Calculated properties

Formula; Symmetry; System; Functional; Remark; Result; measured
BaPd2In; Pnma; (110) surface; DFT-LDA; perhaps lowered by a distortion; surface formation energy 0.83 J/m²; -
Mg3Ag7Hg2 (112); P4/mmm, tetragonal; -; r2SCAN meta-GGA; -; workfunction 4.12 eV; -
Ca2MnF6; P-3m1, trigonal; -; HSE06 hybrid DFT; -; magnetization M 0.00 μB per atom; -
Al8SiO14; Pmc21, orthorhombic; -; HSE06 hybrid DFT; -; computed bandgap energy 5.12 eV; -
CeScGe; I4/mmm, tetragonal; -; r2SCAN meta-GGA; -; "density ρ 5.67 g/cm3; E_coh 4.73 eV per atom"; -
NbVP; Pnma, orthorhombic; -; r2SCAN meta-GGA; -; average volume per atom 13.9 Å³ per atom; -
Zn5Se4S; R3m; -; HSE06 hybrid DFT; -; computed bandgap energy 2.46 eV; ZnS0.2Se0.8 (P63mc): band gap 2.84 eV (nanostructure, UV-vis absorption edge)
LiMgSbO4; P4122, tetragonal; -; r²SCAN+rVV10; -; computed bandgap energy 3.82 eV; -
Ti2NbTl; P4/mmm, tetragonal; -; r2SCAN meta-GGA; -; "G 51 GPa; tensile modulus 133 GPa"; -
Tb2Se3; Pnma, orthorhombic; -; HSE06+D3; 4f levels left out; computed bandgap energy 0.77 eV; -
W2Si; Fddd, orthorhombic; -; the RPA on formation and cohesion (on r²SCAN's orbitals); -; "cohesive energy E_coh from ACFDT-RPA 7.22 eV per atom; RPA formation energy -0.113 eV per atom"; -
ordered ZnTe0.2Se0.8 (312); I-4, tetragonal; -; r²SCAN+rVV10; -; surface formation energy 0.52 J/m²; -
Ta2VRu; Fm-3m, cubic; -; r2SCAN meta-GGA; -; computed bandgap energy 0.00 eV; -
hematite (Fe2O3); -; -; r2SCAN meta-GGA; -; "G 87 GPa; tensile modulus 230 GPa"; shear modulus 88.2 GPa (α-alumina structure, single crystal, 300 K, dislocation shear modulus from single-crystal stiffnesses, not isotropic average), Young's modulus 200 GPa (hematite, approximate)
Li3OCl; P63/mmc, hexagonal; -; r2SCAN meta-GGA; -; "density ρ 1.66 g/cm3; decomposition energy ΔE_d (compound minus competing phases) 189 meV/atom; E_coh 3.60 eV per atom"; -
BaZnCoF7; P21/c, monoclinic; -; r²SCAN+U; -; compression modulus 68 GPa; -